Compound	Symmetry	System	Functional	Remark	Result	experiment
Fe₄PtNi₅	C2/m, monoclinic	-	EAM (force field)	without LO-TO splitting	highest phonon wavenumber at q = 0 (without LO–TO splitting) 299 cm⁻¹	-
Hf₂VS₆	R3̄, rhombohedral	at p = 3 GPa	vdW-DF2	doubtful	density of states within about 0.2 eV of the Fermi energy 0.500 states/eV per atom	-
Rh₃Pt₂Ni	C2/m, monoclinic	-	OFR2	doubtful: it includes the strain energy of another functional's geometry	formation energy from the elements 0.0 eV/atom	-
RuAg₄Cu₅	P3m1, trigonal	-	DFT-r2SCAN	-	density of states within about 0.2 eV of the Fermi energy 0.389 states/eV per atom; DOS spin polarization near EF -8.72 %; maximum local spin moment 1.074 μB	-
InB3P2Sb2	Cmm2	-	DFT-PBEsol	-	formation energy from the elements 0.3 eV/atom	-
W₂P₃	C2/m, monoclinic	-	DFT-r2SCAN	-	density ρ 9.827 g/cm³; average nearest-neighbor distance 2.383 Å; lattice constant a 12.72 Å; b-axis length 3.221 Å; lattice parameter c 9.256 Å; conventional unit cell angle β 124.8 deg	-
CGe₂Si₅	Pmm2, orthorhombic	-	DFT (LDA)	-	density of states within about 0.2 eV of the Fermi energy 0.076 states/eV per atom	-
ZnGaF5	Immm	-	GLLB-SC	-	directionally averaged hole effective mass (harmonic mean) 3.754 m_e	-
Ca₂ScAg₄Ge₃	P4̄m2, tetragonal	-	DFT-r2SCAN	-	C33 111.7 GPa; C44 27.00 GPa; Hill-averaged Poisson ratio 0.338; polycrystalline P-wave velocity 4.146 km s⁻¹; S-wave velocity of the polycrystalline material 2.050 km s⁻¹; θD from the mean sound velocity 247.9 K	-
Ba₂NiO₃F	P4/nmm, tetragonal	-	DFT-PBEsol	-	bulk modulus K 97 GPa	-
FePd₅	Cmmm, orthorhombic	-	DFT (LDA)	-	density of states within about 0.2 eV of the Fermi energy 0.997 states/eV per atom; DOS spin polarization near EF -32.11 %; maximum local spin moment 3.146 μB; spin-orbit-induced magnetic anisotropy energy (positive for an easy axis) -0.076 meV per atom; magnetocrystalline anisotropy energy per unit volume (positive values favor an easy axis) -0.865 MJ/m³; orbital magnetic moment of the most magnetic element 0.092 μB	-
Co₂RuNi₂Al₅	P4mm, tetragonal	-	DFT (LDA)	-	magnetic moment 0.0 Bohr magnetons per atom	-
cerium monosilicide	Pnma, orthorhombic	-	PBEsol+SOC	-	density of states within about 0.2 eV of the Fermi energy 3.399 states/eV per atom; maximum local spin moment 0.381 μB; largest orbital moment magnitude on any atom 0.304 μB	-
WRu₆Al₅	Cmmm, orthorhombic	-	DFT-HSE06	-	calculated VBM–CBM gap 0.0 eV	-
MoPd3Si5	P3m1	-	PET-OMat-S (machine-learned potential)	-	VRH shear modulus G 21.40 GPa; E_VRH 60.84 GPa; C11 150.7 GPa; C12 109.5 GPa; C13 116.0 GPa; C33 186.6 GPa	-
AuPt₅	C2/m, monoclinic	at p = 16 GPa	DFT-r2SCAN	-	density of states within about 0.2 eV of the Fermi energy 1.296 states/eV per atom	-
ordered Na₀.₂₅Li₀.₇₅TaO₃	Im3̄, cubic	-	DFT-PBEsol	-	Hill-averaged Poisson ratio 0.192; polycrystalline P-wave velocity 6.293 km s⁻¹; S-wave velocity of the polycrystalline material 3.886 km s⁻¹; θD from the mean sound velocity 577.3 K	-
PbNiBiF	P4/nmm	+1.5% uniaxial strain along [001]	DFT-PBEsol	-	strain energy 0.329 meV per atom; uniaxial normal stress (compression negative) 0.224 GPa	-
PdPbF6	R-3m	-	DFT-HSE06	doubtful	directionally averaged hole effective mass (harmonic mean) 2.161 m_e	-
BaLuCuCoO5	P4mm	-	DFT-PBEsol	-	density of states within about 0.2 eV of the Fermi energy 0.475 states/eV per atom; DOS spin polarization near EF -30.93 %; maximum local spin moment 0.150 μB	-
sodium niobate	P4mm, tetragonal	-	DFT-HSE06	-	formation energy from the elements -2.6 eV/atom	NaNbO3 (orthorhombic perovskite, Pbcm): formation enthalpy -2.692 eV/atom (powder, 298 K, oxide melt solution calorimetry with thermochemical cycle)
SiSbTe₃	Cm, monoclinic	Cm chemical order, 63% hetero-pairs	vdW-DF-cx	-	density of states within about 0.4 eV of the Fermi energy 0.363 states/eV per atom	-
KNaCdSnS₄	I4̄, tetragonal	-	DFT-HSE06	-	cell volume per atom 27 A^3/atom	-
CoNiCu₄Al₄	Cm, monoclinic	-	DFT-r2SCAN	-	min. Co–1NN distance 2.408 Å; longest center-to-vertex distance in the Co coordination polyhedron 2.721 Å	-